{"formula": "orthorhombic niobium trialuminide", "sg": "Cmmm, no. 65", "xc": "PET-OMat-S (machine-learned potential)", "lowest zone-center optical phonon frequency (negative if imaginary) [cm⁻¹]": 117.1}
{"formula": "tetragonal CuSbN2", "sg": "I-42d, no. 122", "xc": "PET-MAD-S 1.6 (machine-learned potential)", "lowest zone-center optical phonon frequency (negative if imaginary) [cm⁻¹]": 69.08}
{"formula": "orthorhombic antimony(III) telluride", "sg": "Pnma, no. 62", "xc": "PBE+D3(BJ)", "lowest zone-center optical phonon frequency (negative if imaginary) [cm⁻¹]": 12.08}
{"formula": "Al3BP2As2", "sg": "Pmm2", "xc": "MACE-MPA-0 (machine-learned potential)", "lowest zone-center optical phonon frequency (negative if imaginary) [cm⁻¹]": 87.84}
{"formula": "Al2NP", "sg": "R3m", "case": "+1.12% shear strain between [0001] and [1-100]", "xc": "MACE-MPA-0+D3(BJ) (machine-learned potential)", "lowest zone-center optical phonon frequency (negative if imaginary) [cm⁻¹]": 154.3}
{"formula": "BiYO2Te", "sg": "I4mm", "xc": "DFT (LDA)", "lowest zone-center optical phonon frequency (negative if imaginary) [cm⁻¹]": 68.07}
{"formula": "tetragonal CaNi2P2", "sg": "I4/mmm, no. 139", "xc": "DFT-PBEsol", "lowest zone-center optical phonon frequency (negative if imaginary) [cm⁻¹]": 139.0}
{"formula": "cubic K2BiNbO6", "sg": "Fm-3m, no. 225", "xc": "DFT-PBE", "lowest zone-center optical phonon frequency (negative if imaginary) [cm⁻¹]": 76.18}
{"formula": "trigonal platinum diselenide", "sg": "P-3m1, no. 164", "case": "with the lattice vectors of PtS2", "xc": "r²SCAN+rVV10", "remark": "doubtful: it relaxed to a cell whose proportions differ from the given one's by over 8%", "lowest zone-center optical phonon frequency (negative if imaginary) [cm⁻¹]": 183.6}
{"formula": "InAlP2", "sg": "Pmn21", "xc": "DFT-PBEsol", "lowest zone-center optical phonon frequency (negative if imaginary) [cm⁻¹]": 52.36, "average high-frequency dielectric constant": 9.489, "isotropically averaged refractive index n(λ → ∞)": 3.080, "measured": "InAlP2 (alloy, F-43m): refractive index = 2.9251 (film, at 1735.21 nm, spectroscopic ellipsometry at 1.735 µm)"}
{"formula": "CaHgCl3", "sg": "R3c", "xc": "PET-MAD-S 1.6 (machine-learned potential)", "lowest zone-center optical phonon frequency (negative if imaginary) [cm⁻¹]": -101.5}
{"formula": "orthorhombic CoPtGeSi", "sg": "Pmn2_1, no. 31", "xc": "SevenNet-0 (machine-learned potential)", "lowest zone-center optical phonon frequency (negative if imaginary) [cm⁻¹]": 55.78}
{"formula": "ZrSi", "sg": "Cmmm", "xc": "DFT-PBE", "lowest zone-center optical phonon frequency (negative if imaginary) [cm⁻¹]": 105.6}
{"formula": "trigonal Ga2AlAs3", "sg": "P3m1, no. 156", "case": "-1.6% (10-10) biaxial strain", "xc": "PET-OMAD-S (machine-learned potential)", "lowest zone-center optical phonon frequency (negative if imaginary) [cm⁻¹]": 49.97}
{"formula": "tetragonal ordered Mg0.25Zn0.75O", "sg": "P-4m2, no. 115", "case": "uniaxial strain ∥ [110]: +4.5%, transverse dimensions constant", "xc": "MACE-MPA-0 (machine-learned potential)", "lowest zone-center optical phonon frequency (negative if imaginary) [cm⁻¹]": 101.4}
{"formula": "tetragonal Fe2PdNi", "sg": "P4/mmm, no. 123", "xc": "EAM (force field)", "lowest zone-center optical phonon frequency (negative if imaginary) [cm⁻¹]": 139.8}